DFT results

Task: estimate the PBEsol result for tetragonal HfNbC2 (P4/mmm).
Answer: density ρ 10.61 g/cm³, avg. NN distance rNN 2.257 Å, lattice constant a 3.200 Å, lattice parameter c 4.514 Å and avg. NN distance at the Hf site (6 neighbors) 2.261 Å

Q: What does Stillinger-Weber (force field) give for rhombohedral ordered Hg0.5Cd0.5Se (R3m)?
A: The G_VRH is 24.60 GPa, the modulus of elasticity (Hill average) is 63.84 GPa, the single-crystal elastic constant C11 is 88.22 GPa, the single-crystal elastic constant C12 is 36.14 GPa, the single-crystal elastic constant C13 is 33.36 GPa and the single-crystal elastic constant C33 is 91.07 GPa.

Q: What does PBEsol give for cubic Ba2RuTaO6 (Fm-3m)?
A: The min. optical phonon freq. at Γ (imag. as negative) is 120.7 cm^-1.

Q: What does MACE-MPA-0 (machine-learned potential) give for ZrSiC2 (P3m1) (-3% biaxial strain in the (0001) plane)?
A: The elastic strain energy is 14.88 meV atom⁻¹ and the mean in-plane stress (negative in compression) is -5.857 GPa.

Task: estimate the LDA result for trigonal Pt2Si3 (P-3m1) (remark: doubtful: it includes the strain energy of another functional's geometry).
Answer: formation energy from the elements -0.36 eV/atom

Q: What does GW (G0W0 from PBE) give for monoclinic GaAl2P2Sb (Cm)?
A: The theoretical energy gap is 1.45 eV.

In experiments on Rb2Se (Fm-3m), the volume is 42.97 Å³/atom (diffraction).
Q: What does LDA give for cubic Rb2Se?
A: The mean atomic volume is 39.4 Å^3/atom.

Q: What does PBEsol give for tetragonal YScIn2N4 (P4mm)?
A: The mean atomic volume is 12.7 Å^3/atom.

Q: What does PBE0@PBE give for tetragonal ordered In0.25Ga0.25Al0.5N (I-4)?
A: The theoretical energy gap is 3.90 eV.

Task: estimate the PBEsol result for tetragonal CaNi2As2 (I4/mmm).
Answer: B0 99 GPa

Task: estimate the PET-OMat-S (machine-learned potential) result for rhombohedral ordered Sc0.25In0.25Al0.5N (R3m).
Answer: single-crystal elastic constant C44 108.0 GPa, polycrystalline Poisson's ratio ν (Hill average) 0.248, longitudinal sound speed in the polycrystalline material 8.341 km s⁻¹, transverse sound velocity vt of the polycrystalline aggregate 4.831 km s⁻¹ and ΘD (elastic) 732.7 K

Task: estimate the PBEsol result for trigonal NbRe2 (P-3m1).
Answer: single-crystal elastic constant C33 473.7 GPa, single-crystal elastic constant C44 140.4 GPa, free-carrier plasma energy averaged over all directions 8.375 eV, unscreened plasma energy in the basal plane 8.429 eV, ωp ∥ c 8.266 eV and directionally averaged resistivity–mean free path product 5.493 10⁻¹⁶ Ω m²

Q: What does PET-OMAD-S (machine-learned potential) give for Co2HfSi2 (I4/mmm)?
A: The mean atomic volume is 13.0 Å^3/atom.

Task: estimate the PBEsol result for Ga2PSb (I-42d).
Answer: G_VRH 40.90 GPa, modulus of elasticity (Hill average) 101.8 GPa, single-crystal elastic constant C11 105.5 GPa, single-crystal elastic constant C12 46.40 GPa and single-crystal elastic constant C13 47.50 GPa

Task: estimate the PBEsol result for tetragonal Hf2TiNbN4 (I-4m2).
Answer: single-crystal elastic constant C33 650.0 GPa, single-crystal elastic constant C44 123.0 GPa, polycrystalline Poisson's ratio ν (Hill average) 0.260, longitudinal sound speed in the polycrystalline material 6.962 km s⁻¹, transverse sound velocity vt of the polycrystalline aggregate 3.964 km s⁻¹ and ΘD (elastic) 595.0 K

Task: estimate the LDA result for HfSnTe4 (I-4).
Answer: formation energy from the elements -0.17 eV/atom

Task: estimate the PBEsol result for rutile-type OsO2.
Answer: electronic DOS in a window of about ±0.2 eV centered on the Fermi energy 0.463 states/eV per atom, free-carrier plasma energy averaged over all directions 3.430 eV, unscreened plasma energy in the basal plane 3.465 eV, ωp ∥ c 3.359 eV, directionally averaged resistivity–mean free path product 15.48 10⁻¹⁶ Ω m² and in-plane ρ0 × λ (⊥ c) 15.22 10⁻¹⁶ Ω m²

Q: What does PBE give for L12 Pt3In?
A: The electronic DOS in a window of about ±0.2 eV centered on the Fermi energy is 0.736 states/eV per atom and the mean magnitude of the group velocity on the Fermi surface is 3.997 10⁵ m/s.

Task: estimate the vdW-DF2 result for tetragonal NbMo3 (P4/mmm).
Answer: mean atomic volume 17.3 Å^3/atom

Task: estimate the PBEsol result for BGaP2 (P-4m2).
Answer: min. optical phonon freq. at Γ (imag. as negative) 161.9 cm^-1, mean phonon thermal conductivity κph at a temperature of 300 K 78.54 W/(m·K), phonon thermal conductivity κph in the plane normal to c at 300 K 87.75 W/(m·K), κph ∥ c at 300 K 60.12 W/(m·K) and mean κ_lat of the monoisotopic crystal at T = 300 K 85.94 W/(m·K)

Q: What does PBE give for AlB2-type TaB2 (P6/mmm)?
A: The electronic DOS in a window of about ±0.2 eV centered on the Fermi energy is 0.354 states/eV per atom and the mean magnitude of the group velocity on the Fermi surface is 8.470 10⁵ m/s.

When Ag (P63/mmc) at ambient pressure is measured, the volume is 17.81 Å³/atom (diffraction).
Q: What does EAM (force field) give for hcp Ag (P63/mmc) (at 4.5 GPa)?
A: The mean atomic volume is 16.4 Å^3/atom.

Task: estimate the PBEsol result for tetragonal Nb2FeRuSb2 (P-4m2).
Answer: B0 184 GPa

Q: What does LDA give for BeZnSeTe (R3m)?
A: The mean atomic volume is 21.4 Å^3/atom.